Experiment gives AlGa3N4 (alloy, P63mc) a band gap of 3.95 eV (film, 106 nm, 300 K, spectroscopic ellipsometry). We ran r2SCAN+D3(BJ) on AlGa$_3$N$_4$ [I$\bar{4}$2m, #121] and found that its calculated E$_g$ is 2.9 eV.
We ran HSE06 on Sc$_2$InGaN$_4$ [P2/m, #10] (ε$_{biax}$ = +2.4% in the (001) plane) and found that its calculated E$_g$ is 2.5 eV.
We ran HSE06 on Na$_3$WO$_3$F$_3$ [R3, #146] and found that its calculated E$_g$ is 6.2 eV.
We ran HSE06 on W$_2$Al [P6$_3$/mmc, #194] and found that its calculated E$_g$ is 0.0 eV.
We ran DD-RSH-CAM+SOC on YAgO$_2$ [P2/m, #10] and found that its calculated E$_g$ is 3.7 eV.
As measured, unstrained MgSiO3 (enstatite, Pbca) has a band gap of 8.8 eV (300 K, normal-incidence specular reflectance). We ran PBEsol+D3(BJ) on MgSiO$_3$ post-perovskite (+1% [010] uniaxial strain) and found that its calculated E$_g$ is 5.0 eV.
When YRuP [P$\bar{6}$2m, #189] is calculated with r²SCAN, the calculated E$_g$ is 0.0 eV.
When Sr$_4$TeSe$_3$ [R$\bar{3}$m, #166] is calculated with RS-DDH, the calculated E$_g$ is 3.0 eV.
We ran HSE03 on TiZrS$_3$Se [Cm, #8] and found that its calculated E$_g$ is 0.8 eV.
When Y$_2$Mn$_2$CoNiGe$_4$ [C222, #21] is calculated with HISS, the calculated E$_g$ is 0.0 eV.
We ran HSE06 on ScY2N3 [Immm] and found that its calculated E$_g$ is 1.0 eV.
We ran GFN1-xTB (tight binding) on B4N2AsP [Pm] (at 1.5 GPa) and found that its calculated E$_g$ is 1.6 eV.
Experiment gives unstrained ZnO (phase not stated) a band gap of 3.37 eV (direct, bulk, approximate). We ran HSE06 on ZnO [P42/mnm] (+1.6% uniaxial strain along [001]) and found that its calculated E$_g$ is 2.4 eV.
We ran HSE06 on SrLaGe$_4$ [I$\bar{4}$m2, #119] and found that its calculated E$_g$ is 0.0 eV.
When Y$_2$PdAg [Amm2, #38] is calculated with PBEsol, the calculated E$_g$ is 0.0 eV.
We ran PBEsol on Rb$_2$Mg$_2$SbBi [P4mm, #99] and found that its calculated E$_g$ is 0.7 eV.
When BaGaSi [P4/nmm, #129] is calculated with PBEsol, the calculated E$_g$ is 0.0 eV.
When MgIn2SnAs4 [I-42m] (at 0.5 GPa) is calculated with PBEsol, the calculated E$_g$ is 0.2 eV.
Measurements on unstrained Bi2Te1.5S1.5 (alloy, R-3m) find a band gap of 0.2 eV (ARPES at 10-80 K). When Bi4Te3S3 [Pmn21] (+0.75% shear strain between [010] and [100]) is calculated with HSE06+D3(BJ), the calculated E$_g$ is 1.2 eV.
When Ti$_2$O [P4$_2$/mnm, #136] (fixed Zr$_2$O cell) is calculated with PBEsol, the calculated E$_g$ is 0.0 eV.
When LiCa$_2$AgI$_6$ [R3, #146] is calculated with PBEsol0+SOC, the calculated E$_g$ is 4.6 eV.
When GaAl$_3$N$_3$P [Cm, #8] (ε$_{biax}$ = -1.5% in the (010) plane) is calculated with HISS, the calculated E$_g$ is 1.7 eV.
When AuCOBr [Pmmn] is calculated with HSE06+D3, the calculated E$_g$ is 4.1 eV.
Experiment gives unstrained Ga2O3 (C2/m) a band gap of 4.8 eV. We ran HSE06 on monoclinic Ga$_2$O$_3$ (ε$_{biax}$ = +1.5% in the (010) plane) and found that its calculated E$_g$ is 4.0 eV.
We ran HISS on Sn$_2$PbSiO$_8$ [Cmm2, #35] (fixed Sn$_2$GeSiO$_8$ cell) and found that its calculated E$_g$ is 4.5 eV.
When γ′-Pt$_3$Al (ε$_{biax}$ = +1.6% in the (110) plane) is calculated with WC, the calculated E$_g$ is 0.0 eV.
We ran PBEsol on Fe$_2$Co [Fd$\bar{3}$m, #227] (fixed Fe$_2$Pd cell) and found that its calculated E$_g$ is 0.0 eV.
We ran HSE06 on Li2MgZnN2 [R3m] and found that its calculated E$_g$ is 2.6 eV.
We ran OFR2 on Fr2Na3Br2Cl3 [Cm] and found that its calculated E$_g$ is 4.3 eV.
When Na$_2$BeGeSe$_3$S [P1, #1] is calculated with HSE06, the calculated E$_g$ is 3.2 eV.
When KLa2NbO6 [C2/m] (+1.5% biaxial strain in the (010) plane) is calculated with GW (G0W0 from HSE06), the calculated E$_g$ is 5.8 eV.
We ran HSE06 on Hf$_2$VIn [P4/mmm, #123] and found that its calculated E$_g$ is 0.0 eV.